* cubic Hf<sub>4</sub>Ni<sub>7</sub>Ge<sub>6</sub> in #229: GGA-PBE average volume per atom 14.5 Å³/atom
* GePb2O6 in C222: GGA-PBE average volume per atom 22.8 Å³/atom
* ScVC2 in R-3m: PET-OMat-S (machine-learned potential) average volume per atom 10.6 Å³/atom
* tetragonal GeSb<sub>2</sub>S<sub>4</sub> in #119: GGA-PBE average volume per atom 23.6 Å³/atom
* cubic Na<sub>2</sub>VNbO<sub>6</sub> in #225: r²SCAN average volume per atom 11.2 Å³/atom
* hexagonal NbWCo<sub>6</sub> in #187: GGA-PBE average volume per atom 11.8 Å³/atom
* Se3MoO12 in P4mm: GGA-PBE average volume per atom 15.9 Å³/atom
* 4H-ZnS in #186, (0001) in-plane biaxial strain of +1.6%: GGA-PBE average volume per atom 20.7 Å³/atom [observed: unstrained ZnS (4-layer polytype, P63mc): volume 19.81 Å³/atom (diffraction)]
* L11 CoPt in #166: GGA-PBE average volume per atom 13.6 Å³/atom [observed: CoPt (P4/mmm): volume 13.34 Å³/atom (diffraction)]
* trigonal In<sub>3</sub>GaTeSe<sub>3</sub> in #156: PET-OMat-S+D3(BJ) (machine-learned potential) average volume per atom 29.4 Å³/atom
* D022-TiGa3 in I4/mmm, -2% uniaxial strain along [110]: PET-OMat-S (machine-learned potential) average volume per atom 15.7 Å³/atom [observed: unstrained TiGa3 (I4/mmm): volume 15.75 Å³/atom (diffraction)]
* Ga4Te3Se in P3m1, +1.5% biaxial strain in the (0001) plane: PBE+D3(BJ) average volume per atom 29.2 Å³/atom
* MoCoAl10 in R-3, -1% uniaxial strain along [1-100]: MACE-MPA-0 (machine-learned potential) average volume per atom 14.7 Å³/atom
* monoclinic Sc<sub>3</sub>AlO<sub>6</sub> in #8, -1.6% [010] uniaxial strain: GGA-PBE average volume per atom 11.5 Å³/atom
* trigonal CaCd<sub>2</sub>As<sub>2</sub> in #164: WC average volume per atom 23.6 Å³/atom [observed: volume 23.99 Å³/atom (diffraction)]
* hexagonal YFeO<sub>3</sub> in #194, (0001) in-plane biaxial strain of +4.5%: LDA (remark: not the ground state; doubtful) average volume per atom 12.0 Å³/atom [observed: unstrained YFeO3 (Pnma): volume 11.19 Å³/atom (diffraction)]